DFT results

| Crystal | Symmetry | Case | Method | Atomic volume [Å^3/atom] | experiment |
|---|---|---|---|---|---|
| Cu3AsS4 | I-42m, No. 121 | - | MACE-MPA-0 (machine-learned potential) | 19 | Cu3AsS4 (Pmn21): volume = 18.37 Å³/atom (diffraction) |
| PtAu5 | Cmmm, No. 65 | - | r²SCAN+rVV10 | 17 | - |
| Hf3TaCN3 | Immm, No. 71 | - | r²SCAN+SOC | 12 | - |
| antiperovskite Mg3NSb | - | - | TM | 16 | - |
| ordered Cd0.5Zn0.5Se0.5Te0.5 | I212121, No. 24 | at 4 GPa | DFT-PBEsol | 26 | - |
| Sr4Te3 | R-3m | +2% uniaxial strain along [11-20] | PET-MAD-S 1.6 (machine-learned potential) | 42 | - |
| potassium hydrogen sulfide | I4mm, No. 107 | - | DFT-r2SCAN | 25 | - |
| Ti3Ge | Pm-3n | - | SevenNet-l3i5 (machine-learned potential) | 16 | - |
| Cu2TlGaSe4 | I-42m, No. 121 | - | MACE-MPA-0+D3(BJ) (machine-learned potential) | 23 | - |
| Zn4SSeTe2 | Amm2 | - | PET-OMat-S (machine-learned potential) | 26 | - |
| ordered Ba2PCl0.5Br0.5 | P2/m, No. 10 | - | r²SCAN+D4 | 36 | - |
| rhombohedral perovskite potassium niobium oxide | - | +2% biaxial strain in the (11-20) plane | r²SCAN+D3(BJ) | 13 | unstrained KNbO3 (P4mm): volume = 12.98 Å³/atom (diffraction) |